DFT results

PET-MAD-S 1.6 (machine-learned potential) run on ordered HgS0.5Se0.5 (R-3m) finished: volume = 22.5 Å³ per atom
WC run on Sc2PdIn (F-43m) finished: volume = 18.9 Å³ per atom
HSE06 run on B2NAs (P-6m2), lattice parameters set to B2NP values (remark: doubtful: the step to a band edge, which was taken from another method's bands, may not hold here) finished: calculated smallest direct gap = 0.505 eV
r²SCAN run on CoTe2 (cobalt ditelluride) (Pa-3) finished: density of states within about 0.4 eV of the Fermi level = 0.682 states/eV per atom
MACE-MPA-0 (machine-learned potential) run on BeZn3Te4 (Pm) finished: energy relative to the Cm order with 42% unlike pairs = 5.749 meV/atom
r²SCAN run on rocksalt tin telluride finished: formation energy = -0.26 eV per atom; vs experiment: formation enthalpy = -14.5 kcal/mol, or -0.314 eV/atom (298 K)
GGA-PBEsol run on LaScHf2O7 (C2), under uniaxial strain of +0.8% in the [010] direction finished: electron effective mass = 0.51 electron masses
SevenNet-0 (machine-learned potential) run on YbMg2Bi2 (P-3m1), -2.4% biaxial strain in the (0001) plane finished: energy relative to the unstrained cell = 4.522 meV/atom, mean in-plane stress, positive in tension = -1.046 GPa
PBE+U run on PbCoBO4 (Pnma) finished: magnetic moment = 0.00 μB per atom
r²SCAN run on LaAg2In (Fm-3m), +3% biaxial strain in the (110) plane, other dimensions held finished: mean distance to the nearest neighbour = 3.134 Å, shortest distance from In to its first shell of neighbours = 3.119 Å, longest distance from In to its first shell of neighbours = 3.242 Å
GGA-PBEsol run on PbFe2TiO6 (R3), under biaxial strain of +0.5% in the (0001) plane finished: magnetic moment = 0.00 μB per atom
HSE06 run on WSe3 (tungsten triselenide) (P21/c) finished: calculated band gap = 0.00 eV
r²SCAN run on VMoSSe3 (P3m1) (remark: doubtful: it includes the strain energy of another functional's geometry) finished: formation energy = -0.84 eV per atom
PET-OMat-S (machine-learned potential) run on B2 TiRu (Pm-3m), at 7.5 GPa finished: volume = 14.1 Å³ per atom; vs experiment: TiRu (Pm-3m) at ambient pressure: volume = 14.42 Å³/atom (diffraction)
PET-OMat-S (machine-learned potential) run on Nb4TiCN4 (R3m) finished: elastic constant C44 = 145.6 GPa, Poisson's ratio (Hill average) = 0.314, longitudinal speed of sound in a polycrystal = 7.580 km/s, transverse speed of sound in a polycrystal = 3.946 km/s, elastic Debye temperature = 593.3 K; vs experiment: Nb4TiCN4 (alloy, Fm-3m): Poisson's ratio = 0.24 (sound velocity)
LAK run on BiMn2VO7 (Cm), under biaxial strain of +2% in the (001) plane, other dimensions fixed finished: magnetic moment = 0.73 μB per atom
r2SCAN+D3(BJ) run on BiSbSe3, atomically thin sheet, uniaxial ε = -1% along the shortest lattice translation (remark: doubtful) finished: ionization energy = 5.87 eV
GFN1-xTB (tight binding) run on CuPt-ordered GaP0.5As0.5, under biaxial strain of +1% in the (0001) plane finished: volume = 23.5 Å³ per atom
GGA-PBEsol run on ordered In0.5Ga0.5S, atomically thin sheet, lattice parameters set to InGaSe2 values finished: lowest optical phonon at the zone centre (negative if imaginary) = 54.21 cm⁻¹
GGA-PBEsol run on RuNiCo3 (I4mm) (remark: doubtful: it includes the strain energy of another functional's geometry) finished: formation energy = 0.23 eV per atom
vdW-DF run on Ni2Ge (dinickel germanide) (P63/mmc), under 3 GPa pressure finished: density of states within about 0.2 eV of the Fermi level = 0.673 states/eV per atom
GGA-PBEsol run on K3NaCr2O8 (P-3m1) finished: lattice constant a = 5.823 Å, lattice constant c = 7.485 Å, density = 2.813 g/cm³, mean distance to the nearest neighbour = 1.915 Å, shortest distance from K to its first shell of neighbours = 2.568 Å, longest distance from K to its first shell of neighbours = 2.894 Å; vs experiment: a = 5.857, c = 7.521 Å (diffraction), density = 2.767 g/cm³ (hexagonal)
EAM (force field) run on CoCu2Ti (P4mm) (remark: doubtful: it relaxed to a cell whose proportions differ from the given one's by over 8%) finished: elastic constant C11 = 111.1 GPa, elastic constant C12 = 118.8 GPa, elastic constant C13 = 102.7 GPa, elastic constant C33 = 125.3 GPa, elastic constant C44 = 81.17 GPa
MACE-MPA-0 (machine-learned potential) run on K2MgZrO4 (F-43m) finished: volume = 22.9 Å³ per atom